Within rVV10, a sheet of PtTe2 (C2/m) (2 layers) is found to have an electron work function of 4.55 eV. Experimentally, PtTe2 (1T, P-3m1) has a work function of 4.65 eV (single crystal, (001) face, ultraviolet photoelectron spectroscopy).

Within HSE12s, the (100) surface of Mg4PtCu (I422) (9.6 Å film) is found to have an electron work function of 3.29 eV.

Within vdW-DF3-opt2, the (100) surface of tetragonal SrRhNiGa2 (I-4m2) (8.2 Å film) is found to have an electron work function of 4.00 eV.

A (10-10)-oriented film of Zr6AlAs2 (about 13 Å thick (on the ordered crystal's own axes)) was studied in LDA, where its electron work function equals 3.78 eV.

Within v2-sregTM, a (110)-oriented film of MgY2Au (about 8 Å thick, with Pd for the outermost Au) is found to have an electron work function of 3.50 eV.

The (11-20) surface of rhombohedral Rh3Cu (R-3m) (8.0 Å film) was studied in r²SCAN, where its electron work function equals 4.38 eV.

Within HSE06, the (100) surface of PdNiAu6 (I4/mmm) (10.1 Å film) is found to have an electron work function of 5.10 eV.

Within r²SCAN, the (100) surface of monoclinic PdAu2Zn6 (C2/m) (8.3 Å film) is found to have an electron work function of 4.23 eV.

Within r²SCAN+rVV10, the (110) surface of tetragonal MgY2Sc (P4/mmm) (12.4 Å film) is found to have an electron work function of 3.15 eV.

Within HSE06, the (101) surface of tetragonal Sc5Zn4Al (P4/mmm) (9.7 Å film) is found to have an electron work function of 3.64 eV.

Within PBEsol, the (100) surface of tetragonal HfPt8 (I4/mmm) (4.2 Å film) is found to have an electron work function of 5.40 eV.

The (100) surface of tetragonal B3N2P (I-4m2) (4.2 Å film) was studied in r²SCAN+D3(BJ)-ATM, where its electron work function equals 5.13 eV.